r²SCAN+D3(BJ)-ATM+SOC run on Ga2BAs3 in P3m1, #156 finished: cell volume per atom = 20 A^3/atom
rVV10 run on TaOCl2Br in C2/m, #12 finished: ΔHf = -1.9 eV atom⁻¹
HSE06 hybrid DFT run on Ca2ZnNi2 in Immm, #71, cell parameters taken from Ca2MgNi2 finished: lowest zone-center optical phonon frequency (negative if imaginary) = 62.69 cm-1
HSE06 hybrid DFT run on Ga3GeCN3 in Pm, #6, external pressure of 1.5 GPa finished: theoretical Eg (direct) = 3.296 eV
r²SCAN+D3(BJ) run on 1T-HfSe2 finished: unit-cell parameter a = 3.751 angstrom, unit cell dimension c = 6.207 angstrom, mass per unit volume = 7.386 g cm⁻³, average nearest-neighbor distance ⟨dNN⟩ = 2.667 angstrom, mean interatomic distance between hafnium and its 6 nearest neighbouring atoms = 2.667 angstrom; vs measured: a = 3.75 Å (hexagonal), density = 7.46 g/cm³
GGA-PBEsol run on ordered MoGe0.25Sn0.75 in P-43m, #215 finished: lowest zone-center optical phonon frequency (negative if imaginary) = -58.07 cm-1
GGA-PBEsol run on CaMg3Se4 in Cm, #8 finished: cell volume per atom = 28 A^3/atom
M06-HF run on ε-InSe in P-6m2 finished: theoretical Eg (direct) = 5.882 eV; vs measured: band gap = 1.31 eV (4 K, near-band-edge photoluminescence peak)
HSE06 hybrid DFT run on tulameenite (FePt2Cu) finished: cell volume per atom = 14 A^3/atom
GGA-PBEsol run on ordered In0.2Ga0.8Sb0.6As0.4 in R3m, #160 (remark: without LO-TO splitting) finished: highest Γ-point phonon frequency = 245 cm-1
GGA-PBEsol run on ZrNbSi in Ima2, on the lattice of ZrWSi finished: electronic density of states near the Fermi level (within about 0.2 eV) = 0.564 states/eV per atom, direction-averaged Drude plasma frequency = 3.954 eV, orientationally averaged ρλ figure of merit = 13.54 10⁻¹⁶ Ω m²
GGA-PBEsol run on SnSi2O6 in C2, #5 finished: cell volume per atom = 14 A^3/atom